- Ca2Pt4Al3 (Cmce): r2SCAN electrons per atom (filled shells, Pt 5d) 9.2, band centre from the Fermi level (filled shells, Pt 5d) -3.65 eV, electrons per atom (filled shells, Al 3p) 2.3, band centre from the Fermi level (filled shells, Al 3p) -3.70 eV
- MnEu3O6 (#148): r²SCAN+U states at the Fermi level 0.83 per eV per atom
- Ca2SiO4 (#11): r2SCAN bulk modulus 80 GPa; vs measured: Ca2SiO4 (P21/c): bulk modulus 103 GPa (powder)
- InSrSi (#194): r2SCAN reflectance (450 nm) 43 %, reflectance (550 nm) 43 %, reflectance (633 nm) 45 %, reflectance (650 nm) 46 %
- Cs3VOF5 (I4mm): r²SCAN + spin-orbit coupling spin magnetisation 0.06 T
- YSm2Li3Te6 (#12): HSE06 (remark: 4f levels left out) theoretical band gap 1.44 eV
- CuMg(SeO3)2 (C2/m): r²SCAN+U energy above hull 41 meV/atom, density 4.18 g/cm³
- CoAg2Rb3Cl9 (#164): HSE06 sizes of the largest moments within atomic spheres (Co) 2.59 μB
- Zn5Au5Ba2 (#47): r2SCAN states at the Fermi level per eV per atom of its element (Ba 5d) 0.88, states at the Fermi level per eV per atom of its element (Au 5d) 0.087, states at the Fermi level per eV per atom of its element (Zn 3d) 0.008
- Ta4Sb (#87): r2SCAN quadrupole coupling size (Sb) 68.9 MHz, highest NQR line (Sb) 20.7 MHz
- LaCuAl4Ge2 (R-3m): r2SCAN absorption of a small sphere in water (400 to 700 nm) 9.9 μm²/μm³, absorption of a small sphere in water (700 to 1350 nm) 4.1 μm²/μm³
- Al2La3Sr (#26): r2SCAN states at the Fermi level 0.90 per eV per atom